{"compound": "chalcopyrite cadmium silicon phosphide", "method": "revTPSS", "calculated band gap [eV]": 1.3, "experiment": "band gap = 2.2 eV"}
{"compound": "EuB6", "space_group": "Pm-3m", "method": "r²SCAN+D4", "volume [Å³/atom]": 10, "experiment": "volume = 10.51 Å³/atom (diffraction)"}
{"compound": "eta-TiNi3", "space_group": "P63/mmc", "method": "r2SCAN meta-GGA", "isotropic shear modulus [GPa]": 109, "isotropic Young's modulus [GPa]": 279, "isotropic Poisson's ratio": 0.283, "elastic constant C11 [GPa]": 372, "elastic constant C12 [GPa]": 147, "elastic constant C13 [GPa]": 121}
{"compound": "1T-iron(II) iodide", "method": "PBE0", "volume [Å³/atom]": 36}
{"compound": "lead germanate", "space_group": "P3, #143", "method": "vdW-DF3-opt2", "isotropic shear modulus [GPa]": 22.5, "isotropic Young's modulus [GPa]": 56.7, "isotropic Poisson's ratio": 0.257, "elastic constant C11 [GPa]": 67.3, "elastic constant C12 [GPa]": 25.2, "elastic constant C13 [GPa]": 18.8, "experiment": "shear modulus = 23.91 GPa (trigonal, single crystal, 298 K, Hill average of single-crystal constants, adiabatic, resonance), Poisson's ratio = 0.249 (trigonal, single crystal, 298 K, Hill average of single-crystal constants, adiabatic, ultrasonic pulse), C11 = 68 GPa (298 K, ultrasonic), C12 = 25.2 GPa (298 K, ultrasonic pulse superposition), C13 = 18.9 GPa (298 K, ultrasonic)"}
{"compound": "Ba2SmInSe5", "space_group": "Cmc21", "method": "vdW-DF-cx", "volume [Å³/atom]": 29, "experiment": "volume = 29.67 Å³/atom (153 K, diffraction)"}
{"compound": "yttrium barium copper oxide", "space_group": "Pmmm, #47", "method": "r²SCAN+D3", "remark": "in its own antiferromagnetic order", "net magnetic moment [μB/atom]": 0.0}
{"compound": "orthorhombic barium bromide", "method": "r²SCAN+D4", "formation energy [eV/atom]": -2.6, "experiment": "formation enthalpy = -757.3 kJ/mol, or -2.616 eV/atom (298 K)"}